crystal & symmetry & system & method & remark & volume [Å³/atom] & lab value \\
\hline
Ga3AlP2As2 & Cm & - & PBE & - & 22 & - \\
ZnHgS2 & Pmn21 & - & Stillinger-Weber (force field) & - & 22 & - \\
hexagonal LaBr3 & P63/m & - & MACE-MPA-0 (machine-learned potential) & - & 32 & volume = 30.98 Å³/atom (diffraction) \\
AlInGa2Sb4 & P-4m2 & 1 + 1 superlattice & PBE & - & 32 & - \\
Cd4TeSSe2 & Cm & 1 + 1 superlattice & PBE & - & 24 & - \\
Ir & - & - & PBE & - & 15 & volume = 14.15 Å³/atom (diffraction) \\
Si3Sn & P3m1 & - & GFN1-xTB (tight binding) & - & 24 & - \\
Sn2CSi & P-4m2 & - & LDA & - & 20 & - \\
CuInO2 & P3m1 & - & MACE-MPA-0 (machine-learned potential) & - & 15 & CuInO2 (R-3m): volume = 13.60 Å³/atom (diffraction) \\
RbKNb2O6 & P4mm & 1 + 1 superlattice & MACE-MPA-0 (machine-learned potential) & - & 17 & - \\
GaAl2PAs2 & Imm2 & - & GFN1-xTB (tight binding) & - & 22 & - \\
NaLiBi2Te4 & Pmma & 2 + 2 superlattice & AM05 & doubtful: differences from other cells or methods may come from unequal k-meshes, smearings or other settings & 31 & - \\